Computed values

Q: What does PBEsol give for InGa2As3 in R3?
A: The atomic volume is 24.5 Å3/atom.

Q: What does LDA give for tetragonal ordered In₀.₅Al₀.₅P in P-4m2, No. 115?
A: The atomic volume is 22.2 Å3/atom.

Task: estimate the PBEsol result for tetragonal Cu₂MnPtS₄ in I-42m, No. 121.
Answer: atomic volume 17.2 Å3/atom

Task: estimate the PBEsol result for cubic PtPd in Pm-3m, No. 221.
Answer: atomic volume 14.9 Å3/atom

Task: estimate the EAM (force field) result for cubic NiCoAl in F-43m, No. 216 (-0.75% (001) biaxial strain).
Answer: atomic volume 13.2 Å3/atom

Task: estimate the PBEsol result for rhombohedral Pd₃Bi₂S₂ in R-3m, No. 166.
Answer: atomic volume 20.2 Å3/atom

Q: What does r2SCAN give for hexagonal TaGe in P6₃/mmc, No. 194?
A: The atomic volume is 21.8 Å3/atom.

Task: estimate the PBE result for cubic Ta₂ReRu in Fm-3m, No. 225.
Answer: atomic volume 16.2 Å3/atom

Task: estimate the PBEsol result for cubic Si₃NbSe₈ in Pm-3m, No. 221 (at 4.5 GPa).
Answer: atomic volume 19.4 Å3/atom

Q: What does PBEsol give for Ca2In3As3 in P4mm (-0.5% uniaxial strain along [110])?
A: The atomic volume is 23.0 Å3/atom.

Measurements on unstrained SiO2 (P6222) find a volume of 13.23 Å³/atom (diffraction).
Task: estimate the LDA result for SiO2 in P6222 (+3% biaxial strain in the (11-20) plane).
Answer: atomic volume 13.9 Å3/atom

Task: estimate the PBE result for Co2InGe in Fm-3m.
Answer: atomic volume 13.9 Å3/atom

Q: What does MACE-MPA-0 (machine-learned potential) give for trigonal CdHg₂S₃ in P3m1, No. 156?
A: The atomic volume is 26.9 Å3/atom.

Task: estimate the PET-MAD-S 1.6 (machine-learned potential) result for Ti2Hf3Nb2C7 in Imm2.
Answer: atomic volume 11.4 Å3/atom

Task: estimate the SevenNet-0 (machine-learned potential) result for cubic ordered Si₀.₆₂₅Ge₀.₃₇₅ in P-43m, No. 215 (uniaxial [110] strain of -1.5%).
Answer: atomic volume 21.4 Å3/atom

Task: estimate the PBE result for monoclinic W₂MoGe₃Si₃ in Cm, No. 8 (-0.75% (001) biaxial strain).
Answer: atomic volume 14.4 Å3/atom

Task: estimate the MACE-MPA-0 (machine-learned potential) result for orthorhombic LiLaCdP₂ in Pmmm, No. 47 (at 10 GPa).
Answer: atomic volume 18.0 Å3/atom

Q: What does rSCAN give for ScMg2Se3F in P-6m2 (+3% biaxial strain in the (0001) plane)?
A: The atomic volume is 19.1 Å3/atom.

Task: estimate the revTPSS result for monoclinic Sc₄In₃YN₈ in Pm, No. 6 (+1.6% (001) biaxial strain).
Answer: atomic volume 12.7 Å3/atom

In experiments on MnP (Pnma), the volume is 12.34 Å³/atom (diffraction).
Q: What does SevenNet-0 (machine-learned potential) give for MnP in Pnma?
A: The atomic volume is 11.8 Å3/atom.

Task: estimate the PET-OMat-S (machine-learned potential) result for orthorhombic Cd₂Nb in Fddd, No. 70.
Answer: atomic volume 22.1 Å3/atom

Measurements on unstrained Cs2PtI6 (Fm-3m) find a volume of 40.73 Å³/atom (diffraction).
Task: estimate the PBEsol result for cubic Cs₂PtI₆ (cesium platinum iodide) in Fm-3m, No. 225 (+2.4% (111) biaxial strain).
Answer: atomic volume 41.3 Å3/atom

When AgI (P6mm) is measured, the volume is 34.45 Å³/atom (diffraction).
Task: estimate the PBE+D3(BJ) result for AgI in Fm-3m.
Answer: atomic volume 27.4 Å3/atom

Task: estimate the PBE result for cubic Ag₂NiSn in F-43m, No. 216 (uniaxial [001] strain of -0.5%).
Answer: atomic volume 17.1 Å3/atom

Task: estimate the PET-OMat-S (machine-learned potential) result for orthorhombic GeSi₂ in Imma, No. 74 (at 1.5 GPa).
Answer: atomic volume 21.0 Å3/atom

Q: What does optB88-vdW give for trigonal Pt₂Pd₃Ge₂Sn₃ in P3m1, No. 156 (at 2 GPa)?
A: The atomic volume is 21.1 Å3/atom.

Measurements on TiO2 (P42/mnm) at ambient pressure find a volume of 10.39 Å³/atom (diffraction).
Q: What does SevenNet-0+D3(BJ) (machine-learned potential) give for TiO2 in Pca21 (at 6 GPa)?
A: The atomic volume is 10.0 Å3/atom.

Experiment gives unstrained Ti2N (P42/mnm) a volume of 12.37 Å³/atom (diffraction).
Task: estimate the PBE result for ε-dititanium nitride in P4₂/mnm, No. 136 (-1.6% (001) biaxial strain).
Answer: atomic volume 12.1 Å3/atom

Task: estimate the PBEsol+D3 result for orthorhombic ordered Cd₀.₅Hg₀.₅S in Pmn2₁, No. 31.
Answer: atomic volume 24.5 Å3/atom

Q: What does PET-OMAD-S (machine-learned potential) give for filled skutterudite LaRu₄As₁₂?
A: The atomic volume is 18.1 Å3/atom.

Q: What does PBE give for monoclinic Sc₂In₃AlN₆ in Cm, No. 8 (-3.6% (001) biaxial strain)?
A: The atomic volume is 11.5 Å3/atom.

Task: estimate the PBE+U result for trigonal Li₃TlCr₂F₁₂ in P-3, No. 147.
Answer: atomic volume 12.1 Å3/atom